First-principles data

CaLaFe₄Pb₄ [P4/mmm] was studied in MS-PBEl, where its density of states within about 0.2 eV of the Fermi level equals 0.750 states/eV per atom, its spin polarisation near the Fermi level equals -36.84 % and its largest spin moment on one atom equals 2.905 μB. Within r2SCAN meta-GGA, AgBSi4N4 [P-43m] is found to have a hole mass (harmonic mean over directions) of 1.181 m_e. Within DFT-LDA, Au₂AgSn [P4/mmm] is found to have a volume of 18 Å³/atom. Eu₂MnH₆ [P-3m1] was studied in GGA-PBEsol, where its density equals 7.090 g/cm³, its mean distance to the nearest neighbour equals 1.851 Å, its lattice constant a equals 4.900 Å, its lattice constant c equals 4.111 Å and its mean distance from the Mn site to its 6 nearest neighbours equals 1.679 Å. TaPtCu₂ [Pmmn] was studied in r2SCAN meta-GGA, where its density equals 14.86 g/cm³, its mean distance to the nearest neighbour equals 2.619 Å, its lattice constant a equals 4.449 Å, its lattice constant b equals 5.483 Å, its lattice constant c equals 4.610 Å and its mean distance from the Pt site to its 12 nearest neighbours equals 2.711 Å. Cu₃AsS₄ [Pc] was studied in r2SCAN meta-GGA, where its volume equals 18 Å³/atom. In the lab, Cu3AsS4 (Pmn21) shows a volume of 18.37 Å³/atom (diffraction). Nb3Ru5Cu4 [Pmmm] was studied in HSE06 hybrid DFT, where its volume equals 14 Å³/atom. Mg₃Hg₄Se₂Te₅ [R3m] (-1.6% [0001] uniaxial strain) was studied in GGA-PBEsol, where its energy relative to the unstrained cell equals 1.253 meV/atom and its uniaxial stress, positive in tension equals -0.766 GPa.